{"compound": "Ta5VC6", "space_group": "C2/m", "method": "PET-MAD-S 1.6 (machine-learned potential)", "volume [Å³ per atom]": 11}
{"compound": "LuNiZnIn", "space_group": "F-43m", "method": "PET-OMat-S (machine-learned potential)", "remark": "without LO-TO splitting", "top optical phonon [cm⁻¹]": 163}
{"compound": "Sn2S3Se", "space_group": "Ima2", "system": "Bi dopant on a Sn site (next to 4 S and 2 Se), 1 in 8", "method": "PBE", "lattice constant a [Å]": 7.705, "lattice constant b [Å]": 10.77, "lattice constant c [Å]": 7.473, "mean distance from the doped site to its 6 nearest neighbours [Å]": 2.809, "change in volume per atom [%]": 1.896}
{"compound": "Ga2AsN", "space_group": "P-4m2", "method": "PET-OMat-S (machine-learned potential)", "volume [Å³ per atom]": 17}
{"compound": "Th4O4Se3S", "space_group": "I4mm", "method": "SevenNet-0 (machine-learned potential)", "bulk modulus [GPa]": 112}
{"compound": "rutile GeO2", "space_group": "P42/mnm", "system": "Sb dopant on a Ge site, 1 in 8", "method": "PBEsol", "lattice constant a [Å]": 4.503, "lattice constant c [Å]": 2.954, "mean distance from the doped site to its 6 nearest neighbours [Å]": 2.026, "change in volume per atom [%]": 5.908}
{"compound": "TiCoNiAl (1 1 0) surface", "space_group": "P4mm", "system": "4.2 Å film", "method": "MACE-MPA-0 (machine-learned potential)", "surface energy [J/m²]": 1.7}
{"compound": "TiSSe", "space_group": "P3m1", "system": "sheet, 3 layers", "method": "PBE+D3(BJ)", "mean distance to the nearest neighbour [Å]": 2.451, "height between the outermost atoms [Å]": 14.56, "mean spacing of the layers [Å]": 5.779}
{"compound": "Pb3SeTe2 (1 1 0) surface", "space_group": "I4/mmm", "system": "9.5 Å film", "method": "PBE+rVV10L", "ionization potential [eV]": 4.4}
{"compound": "CdCl2", "space_group": "R-3m", "system": "sheet, 3 layers", "method": "HSE06@PBE", "theoretical band gap [eV]": 4.9, "expt.": "bulk CdCl2 (R-3m): band gap = 6.4 eV (single crystal, near-normal-incidence reflectance)"}
{"compound": "Sr2Pt2Cd (1 0 0) surface", "space_group": "Immm", "system": "4.5 Å film", "method": "PBE", "density of states within about 0.2 eV of the Fermi level [states/eV per atom]": 0.444}
{"compound": "Mn2FeO6", "space_group": "Cmce", "system": "2D form, 2 layers", "method": "LDA", "remark": "not the ground state", "work function [eV]": 7.5}
{"compound": "CSi3", "space_group": "P3m1", "system": "Al dopant on a C site (site 1 of 2), 1 in 8", "method": "r2SCAN", "density of states within about 0.4 eV of the Fermi level [states/eV per atom]": 0.105}
{"compound": "antifluorite Li2O (1 1 0) surface", "system": "11.5 Å film", "method": "PBE", "surface energy [J/m²]": 0.9}
{"compound": "zinc-blende InSb (1 1 0) surface", "space_group": "F-43m", "system": "13.8 Å film", "method": "PBEsol", "theoretical band gap [eV]": 0.5, "expt.": "bulk InSb (sphalerite, F-43m): band gap = 0.17 eV (300 K, direct)"}
{"compound": "LiBC5 (0 1 0) surface", "space_group": "Amm2", "system": "11.5 Å film", "method": "PBE", "ionization potential [eV]": 5.2}